1. Be4SiC3N8 (C2): DD-RSH-CAM calculated VBM–CBM gap 6.0 eV
2. LaAuO2 (P63/mmc): HSE06 hybrid DFT calculated VBM–CBM gap 3.7 eV
3. AgInTe2 (I-42d): r2SCAN meta-GGA calculated VBM–CBM gap 0.5 eV; vs experimental value: band gap 0.96 eV (chalcopyrite)
4. InAl3As4 (I-42m): HSE06 hybrid DFT calculated VBM–CBM gap 2.2 eV
5. Ag2ZnSiS2TeSe (P1): GW (G₀W₀@PBEsol) calculated VBM–CBM gap 1.4 eV
6. Zn2SSe (C2): DSH calculated VBM–CBM gap 3.3 eV
7. BeCu2Br4 (I-42m): SCAN+rVV10 calculated VBM–CBM gap 2.3 eV
8. MgPtO3 (Cmcm): DFT-LDA calculated VBM–CBM gap 1.4 eV
9. AlBAs2 (P-4m2), biaxially strained by -1% in the (001) plane: DFT-LDA calculated VBM–CBM gap 0.6 eV
10. CaNi2As2 (I4/mmm): HSE06 hybrid DFT calculated VBM–CBM gap 0.0 eV; vs experimental value: band gap 0 eV (a metal, no gap)
11. CsBrF2 (R-3m): GW (G₀W₀@r²SCAN) calculated VBM–CBM gap 7.0 eV
12. La3FeGe (P4mm), on the lattice of La3FeSn: DFT (PBEsol) calculated VBM–CBM gap 0.0 eV
13. CaZnSi (P63/mmc): vdW-DF3-opt1 calculated VBM–CBM gap 0.0 eV
14. AgScSe2 (R-3m): r2SCAN meta-GGA calculated VBM–CBM gap 1.3 eV
15. ZrTe2 (P21/m): HISS calculated VBM–CBM gap 0.7 eV
16. MgZn7S4Se4 (P3m1): HSE06 hybrid DFT calculated VBM–CBM gap 2.6 eV
17. LuNbN2 (P63/mmc): HISS calculated VBM–CBM gap 0.7 eV
18. SrVNO2 (P4mm): HSE06 hybrid DFT calculated VBM–CBM gap 2.4 eV
19. Cd3HgTe4 (R3m), [1-100] axis strained uniaxially by +2.25%: B3PW91 calculated VBM–CBM gap 1.1 eV; vs experimental value: Cd0.75Hg0.25Te (alloy, F-43m): optical gap 1.03 eV (film, electrodeposited, annealed at 300 C, optical absorption)
20. 2H delafossite AgAlO2: HSE06 hybrid DFT calculated VBM–CBM gap 2.9 eV; vs experimental value: AgAlO2 (β, cristobalite type): band gap 2.83 eV
21. r-BN, [11-20] axis strained uniaxially by -2%: DD-RSH-CAM calculated VBM–CBM gap 6.4 eV; vs experimental value: unstrained BN (3-layer polytype, R3m): optical gap 5.95 eV (8 K, micro-photoluminescence)
22. Al5P2SbAs2 (C2): vdW-DF-C09 calculated VBM–CBM gap 1.3 eV
23. AgAlSe2 (P3m1): HSE06 hybrid DFT calculated VBM–CBM gap 1.9 eV; vs experimental value: AgAlSe2 (I-42d): band gap 2.7 eV (powder, diffuse reflectance)
24. BaIr2Cu (R3m): HSE12s+SOC calculated VBM–CBM gap 0.0 eV
25. Zr4PtGe (I422): r²SCAN+SOC calculated VBM–CBM gap 0.0 eV
26. PbBr3 (C2/m), +3.38% shear strain between [100] and [010]: HLE16 calculated VBM–CBM gap 2.1 eV
27. NaNCO (R-3): PBEsol+D3 calculated VBM–CBM gap 5.1 eV
28. W6AlGa2C3 (Cm): optB86b-vdW calculated VBM–CBM gap 0.0 eV
29. InGa3Al2Sb6 (Pmm2): DD-r²SCANH calculated VBM–CBM gap 0.8 eV
30. Zr2PdSb3 (P-4m2), (001) in-plane biaxial strain of +3%, no out-of-plane cell relaxation: r2SCAN meta-GGA calculated VBM–CBM gap 0.0 eV
31. SrSi2-type BaSi2: GW (G₀W₀@r²SCAN) (remark: doubtful) calculated VBM–CBM gap 0.3 eV; vs experimental value: BaSi2 (orthorhombic BaSi2 type, Pnma): band gap 1.3 eV (300 K, indirect)
32. NaIrTe2 (R3m): GW (G₀W₀@r²SCAN) calculated VBM–CBM gap 1.2 eV